Computed values

Nb-W compound NbW (space group Cmmm)
functional: MACE-MPA-0 (machine-learned potential)
lowest optical phonon at the zone centre (negative if imaginary): 156.9 cm⁻¹

GeSi15 (space group Amm2), -2.4% biaxial strain in the (010) plane, other dimensions held
functional: GGA-PBEsol
remark: doubtful: the gap is so narrow that the bands may be crossed or inverted
calculated smallest direct gap: 0.133 eV

WMoS2Se2 (space group P3m1), ε_[11-20] = -1%, uniaxial
functional: PBE+D3(BJ)
hole mass (harmonic mean over directions): 0.778 m_e
energy relative to the unstrained cell: 1.294 meV/atom
uniaxial stress, positive in tension: -2.158 GPa

Mg2CdHg3O6 (magnesium cadmium mercury oxide) (space group P3m1)
functional: GGA-PBE
volume: 13.0 Å³ per atom

In2Ge2O7 (space group Fd-3m), +2% biaxial strain in the (001) plane
functional: PBE+D3
calculated band gap: 0.98 eV
experiment: unstrained In2Ge2O7 (C2/m): band gap = 4.43 eV

HfZr4CN4 (space group R-3m), (11-20) plane strained biaxially by +3%, remaining dimensions unchanged
functional: DFT-LDA
density of states within about 0.2 eV of the Fermi level: 0.314 states/eV per atom
energy relative to the unstrained cell: 39.93 meV/atom
mean in-plane stress, positive in tension: 17.24 GPa

W2V5N7 (tungsten vanadium nitride) (space group P-6m2)
functional: PET-OMat-S (machine-learned potential)
remark: without LO-TO splitting
highest zone-center phonon frequency: 638 cm⁻¹

AgGaSTe (space group Aem2)
functional: GGA-PBE
calculated band gap: 0.00 eV

Pb2GaNbO6 (space group P4/mmm), -0.5% biaxial strain in the (100) plane
functional: GGA-PBEsol
lattice constant c: 7.896 Å
density: 8.983 g/cm³
mean distance to the nearest neighbour: 2.103 Å
shortest distance from O to its first shell of neighbours: 1.959 Å
longest distance from O to its first shell of neighbours: 1.993 Å
strain normal to the (100) plane: 0.369 %

Sn3SiC4 (space group P-43m)
functional: r²SCAN
calculated smallest direct gap: 2.042 eV

Sb2V2P3Cl3 (space group Pmm2), pressure: 1.5 GPa
functional: AM05
volume: 21.2 Å³ per atom

Nb2O5 (niobium oxide) (space group P2/m)
functional: GW (G₀W₀@PBEsol)
calculated band gap: 2.86 eV
experiment: band gap = 3.1 eV (monoclinic, powder, diffuse reflectance spectroscopy)

wurtzite ZnSe (space group P63mc), ε_[0001] = -0.5%, uniaxial
functional: PET-OMAD-S (machine-learned potential)
energy relative to the unstrained cell: 0.172 meV/atom
uniaxial stress, positive in tension: -0.508 GPa

YAuO2 (space group P63/mmc)
functional: GGA-PBE
lattice constant a: 3.582 Å
lattice constant c: 12.11 Å
density: 7.843 g/cm³
mean distance to the nearest neighbour: 2.100 Å
shortest distance from O to its first shell of neighbours: 2.035 Å
longest distance from O to its first shell of neighbours: 2.294 Å

PtPdGeSi (space group P21/m)
functional: optB88-vdW
calculated band gap: 0.00 eV

InBN2 (space group R-3m)
functional: PET-OMat-S (machine-learned potential)
volume: 9.1 Å³ per atom

NaAlTe2 (sodium aluminum telluride) (space group I4/mcm), [100] axis strained by +4.5%, remaining dimensions unchanged
functional: GGA-PBE
mean electron effective mass: 0.31 electron masses

YGa5N6 (yttrium gallium nitride) (space group P-3m1)
functional: DFT-LDA
formation energy: -0.74 eV per atom

Li7TaO6 (lithium tantalum oxide) (space group R3)
functional: r2SCAN+SOC
hole mass (harmonic mean over directions): 1.201 m_e

IrNiCu4Ga4 (space group P4mm), -2.25% uniaxial strain along [001], other dimensions held
functional: SevenNet-l3i5 (machine-learned potential)
energy relative to the unstrained cell: 3.981 meV/atom
uniaxial stress, positive in tension: -4.500 GPa

PbCdSe2 (lead cadmium selenide) (space group R-3m)
functional: GGA-PBEsol
remark: doubtful: the gap is so narrow that the bands may be inverted
mean electron effective mass: 0.19 electron masses

Ti-Cd-Pb compound Ti2CdPb (space group Pmmm)
functional: r2SCAN+rVV10
density of states within about 0.2 eV of the Fermi level: 0.705 states/eV per atom
mean Fermi velocity: 3.452 10⁵ m/s

VCl2Br2 (space group Cm), at 3 GPa
functional: PBE+D3(BJ)
largest spin moment on one atom: 1.114 μB

Ge3Si2 (space group R3m)
functional: RPBE
calculated band gap: 0.56 eV
experiment: Si0.4Ge0.6 (alloy, amorphous): optical gap = 1.53 eV (film, hydrogenated (about 10 at.% H), E04 gap (absorption 10^4 cm-1), photothermal deflection spectroscopy)